HSE06@PBE run on witherite (BaCO₃) in Pnma, no. 62 finished: calculated band gap = 6.4 eV
B3LYP run on Li2SbBiO6 in R3 finished: calculated band gap = 3.5 eV
HSE06@PBE run on GaAl₃N₄ in Cm, no. 8, under biaxial strain of +1% in the (001) plane, other dimensions fixed finished: calculated band gap = 4.7 eV [experiment: GaAl3N4 (alloy, P63mc): band gap 5.2 eV (film, doped, 295 K, photoluminescence)]
GW (G₀W₀@PBE) run on LaLuO₃ in P3m1, no. 156, biaxially strained by -0.75% in the (0001) plane (remark: doubtful: the result may have an error that comes from the set-up or the analysis) finished: calculated band gap = 4.5 eV [experiment: LaLuO3 (Pnma): optical gap 5.6 eV (at an unstated temperature, on a single crystal)]
GW (G₀W₀@LDA) run on BN in P-6m2, no. 187 finished: calculated band gap = 5.9 eV [experiment: optical gap 6.04 eV (deep-UV cryogenic micro-photoluminescence of the exciton)]
PBE+D3 run on In₂B₃P₅ in Imm2, no. 44 finished: calculated band gap = 0.0 eV
GW (G₀W₀@PBEsol) run on Mg₂TiHfO₆ in R3, no. 146 finished: calculated band gap = 6.1 eV
r²SCAN run on LuAlHfO5 in Amm2 finished: calculated band gap = 4.0 eV
r²SCAN run on Li2Sr6SbAsO12 in R-3, -1.6% biaxial strain in the (11-20) plane finished: calculated band gap = 4.0 eV
B3PW91 run on zinc-blende InAs in F-43m, no. 216, biaxially strained by +1.2% in the (111) plane (remark: doubtful: the step to a band edge, which was taken from another method's bands, may not hold here) finished: calculated band gap = 0.4 eV [experiment: unstrained InAs (zinc blende, F-43m): band gap 0.36 eV]
TPSS run on collapsed tetragonal CaFe₂As₂ in I4/mmm, no. 139, under biaxial strain of -2.4% in the (110) plane, other dimensions fixed finished: calculated band gap = 0.0 eV
DFT-LDA run on 10H-ZnS in P63mc finished: calculated band gap = 1.8 eV [experiment: ZnS (cubic, F-43m): band gap 3.67 eV (298 K)]
GGA-PBEsol run on Pb₂SnS₂Se in Imm2, no. 44, biaxially strained by +3% in the (001) plane finished: calculated band gap = 0.0 eV
optB88-vdW run on body-centered cubic Nb, biaxially strained by -1% in the (001) plane finished: calculated band gap = 0.0 eV [experiment: unstrained Nb (Im-3m): band gap 0 eV (a metal, no gap)]
GGA-PBEsol run on VAsBr in Cmmm, no. 65, under 3 GPa pressure finished: calculated band gap = 0.0 eV
HSE06@PBE run on cubic Ba₂BiSbO₆ finished: calculated band gap = 2.7 eV